Computed values

Compound & Symmetry & Method & Result & lab value \\
\hline
Ni$_5$H & I4/m, #87 & r2SCAN & magnetic moment 0.53 μB per atom & - \\
TlAuSe$_3$ & C2/c, #15 & r2SCAN+rVV10 & first-step gravimetric O$_2$ capacity 1.9 % & - \\
BaMnF$_4$ & Cmc2$_1$, #36 & r2SCAN+U+rVV10 & formation enthalpy -3.58 eV per atom & - \\
NaCl-type HgSe & - & r2SCAN & V/N 23.6 Å^3/atom & HgSe (F-43m): volume = 27.98 Å³/atom (diffraction) \\
NaOH & I4$_1$md, #109 & HSE06 & calculated electronic band gap 5.23 eV & - \\
MnF3 & C2/m & r2SCAN+U & formation enthalpy -2.67 eV per atom & MnF3 (C2/c): formation enthalpy = -1071 kJ/mol (298.15 K) \\
Cr$_2$Te$_3$ & P$\bar{3}$1c, #163 & PBE & maximum local magnetic moment 3.14 Bohr magnetons; volume magnetization μ$_{0M}$ 0.56 T; absolute spin polarisation at the Fermi level 83 %; energetic preference for ferromagnetism over the lowest-lying alternative ordering 7 meV per magnetic atom & ordered moment = 2.6 μB (trigonal, Cr-deficient NiAs-type, for Cr, neutron diffraction), net moment = 0.8 μB/atom (from magnetisation measurements) \\
SrNbO$_2$N & I2$_1$2$_1$2$_1$, #24 & r2SCANh & formation enthalpy -2.54 eV per atom & - \\